Simulation summary

With MACE-MPA-0 (machine-learned potential), we obtain for In₂NAs (R3m, No. 160) a volume of 22.3 Å³/atom.
With DFT-PBEsol, we obtain for BaTe3 (P-421m) (+2.4% uniaxial strain along [100]) a volume of 33.6 Å³/atom.
With DFT-PBEsol, we obtain for PbCdSeTe (R3m, No. 160) (uniaxial strain ε = +1.5% along [11-20]) a volume of 27.7 Å³/atom.
Calculations on Cs₂NiO₂ (I4/mmm, No. 139) with MACE-MPA-0 (machine-learned potential) yield a volume of 27.5 Å³/atom.
Calculations on molybdenum phosphide (P-6m2, No. 187) with optB88-vdW yield a volume of 14.7 Å³/atom. In the lab, it shows a volume of 14.35 Å³/atom (diffraction).
Calculations on LiFeC₂O₆ (R32, No. 155) (uniaxial strain ε = +0.75% along [0001]) with PET-OMat-S (machine-learned potential) yield a volume of 10.1 Å³/atom.
With DFT-PBEsol, we obtain for lutetium niobate (P-4m2, No. 115) a volume of 11.0 Å³/atom.
Calculations on Na₂ZnNbO₄ (P-6m2, No. 187) with DFT-PBE yield a volume of 14.3 Å³/atom.
Calculations on TiNb2TaC4 (P2/m) with PET-MAD-S 1.6 (machine-learned potential) yield a volume of 11.0 Å³/atom.
With PET-MAD-S 1.6 (machine-learned potential), we obtain for pyrochlore yttrium pyrogermanate (uniaxial strain ε = -1.2% along [111]) a volume of 11.0 Å³/atom. In experiments on unstrained Y2Ge2O7 (P41212), the volume is 13.02 Å³/atom (diffraction).
Calculations on SrInVO₄ (I4mm, No. 107) with PET-OMat-S (machine-learned potential) yield a volume of 13.4 Å³/atom.
With DFT-PBE, we obtain for Ba₂ZrSnO₆ (P4/mmm, No. 123) (at p = 10 GPa) a volume of 14.1 Å³/atom.
With SevenNet-l3i5 (machine-learned potential), we obtain for HfZr2TaMo2 (Imm2) (+1.5% biaxial strain in the (001) plane) a volume of 19.8 Å³/atom.
With PET-OMAD-S (machine-learned potential), we obtain for vanadium pentoxide (I4/mmm, No. 139) a volume of 15.2 Å³/atom. As measured, V2O5 (Pmmn) has a volume of 12.65 Å³/atom (diffraction).
With DFT-PBEsol, we obtain for MgNd2Cu2 (P4/mbm) (-1.6% biaxial strain in the (001) plane) a volume of 22.0 Å³/atom. When unstrained MgNd2Cu2 (P4/mbm) is measured, the volume is 23.26 Å³/atom (diffraction).
With DFT (LDA), we obtain for hafnium oxide (P-3m1, No. 164) a volume of 13.3 Å³/atom. As measured, HfO2 (P21/c) has a volume of 11.53 Å³/atom (diffraction).
With DFT-PBEsol, we obtain for TaNbO5 (C2/m) (at 1.5 GPa) a volume of 13.7 Å³/atom.
Calculations on BaZrNi10 (P6/mmm) (-2% biaxial strain in the (0001) plane) with DFT-PBE yield a volume of 13.6 Å³/atom.
Calculations on spinel CuRh₂Se₄ with DFT-PBEsol yield a volume of 19.1 Å³/atom.
With SevenNet-l3i5 (machine-learned potential), we obtain for MnZn₄S₅ (P3m1, No. 156) a volume of 20.7 Å³/atom.
Calculations on Li2MnO3 (C2/m) with DFT-PBEsol (remark: not the ground state) yield a volume of 11.5 Å³/atom. Measurements on Li2MnO3 (C2/c) find a volume of 8.30 Å³/atom (diffraction).
With DFT-PBEsol, we obtain for Sc₂LuAlO₆ (P-6m2, No. 187) (uniaxial strain ε = -1.5% along [0001]) a volume of 11.8 Å³/atom.
Calculations on TlNiSb₂ (P-4m2, No. 115) with DFT-PBEsol yield a volume of 28.5 Å³/atom.
With MACE-MPA-0 (machine-learned potential), we obtain for silver metaborate (I-42d, No. 122) a volume of 9.5 Å³/atom.